CaTa2O6 (P-31m) was studied in HSE, where its volume per atom equals 13.4 Å3/atom. Experimentally, CaTa2O6 (Pnma) has a volume of 12.41 Å³/atom (diffraction).